Within MS2, Heusler MnCo$_{2}$Ge is found to have a magnetic moment of 1.25 μB/atom. In experiments on it, the saturation moment per atom is 1.28 μB.
Within vdW-DF-cx, ytterbium phosphide (YbP) [Fm$\bar{3}$m] is found to have a magnetic moment of 0.00 μB/atom.
Within revTPSS, VAu$_{2}$ intermetallic [Cmcm] (remark: in its own antiferromagnetic order) is found to have a magnetic moment of 0.00 μB/atom.
rock-salt MgS [Fm-3m] was studied in r²SCANh, where its calculated minimum direct band gap equals 5.24 eV.
barium samarium indium telluride (Ba$_{2}$SmInTe$_{5}$) [Cmc2$_{1}$] was studied in vdW-DF2, where its length of lattice vector a equals 4.719 angstrom, its lattice parameter b equals 21.157 angstrom and its c-axis lattice parameter equals 14.752 angstrom. Experimentally, Ba2SmInTe5 (Cmc21) has a = 4.535, b = 20.151, c = 14.086 Å (153 K, diffraction, on the paper's own axes).
Within HSEsol, cesium antimonide (Cs$_{2}$Sb) [Pnma] is found to have an E$_{form}$ of -0.51 eV atom⁻¹.
SrSeO4 [P21/c] was studied in optB88-vdW, where its length of lattice vector a equals 6.902 angstrom, its lattice parameter b equals 7.381 angstrom, its c-axis lattice parameter equals 8.701 angstrom and its β equals 127.13 °. As measured, SrSeO4 (P21/c) has b = 7.34 Å (single crystal, single-crystal X-ray diffraction, on the paper's own axes).
Ni$_{2}$ZrAl intermetallic [Fm$\bar{3}$m] was studied in PBEsol, where its E$_{form}$ equals -0.62 eV atom⁻¹.
Within HSE06, LuCo$_{3}$ intermetallic [R$\bar{3}$m] is found to have a length of lattice vector a of 5.136 angstrom and a c-axis lattice parameter of 23.691 angstrom. Experiment gives LuCo3 (R-3m) a = 4.955, c = 24.101 Å (PuNi3 type, X-ray diffraction).
Within HSE06+D3, rocksalt PrAs is found to have a cell volume per atom of 26.8 Å³/atom. Experiment gives it a volume of 26.96 Å³/atom (diffraction).
Within revPBE, scheelite WSrO$_{4}$ [I4$_{1}$/a] is found to have a length of lattice vector a of 5.550 angstrom and a c-axis lattice parameter of 12.351 angstrom. Experiment gives it a = 5.4 Å (tetragonal).
HoPt$_{3}$ intermetallic [Pm$\bar{3}$m] was studied in PBE, where its cell volume per atom equals 17.3 Å³/atom. Experiment gives it a volume of 16.71 Å³/atom (diffraction).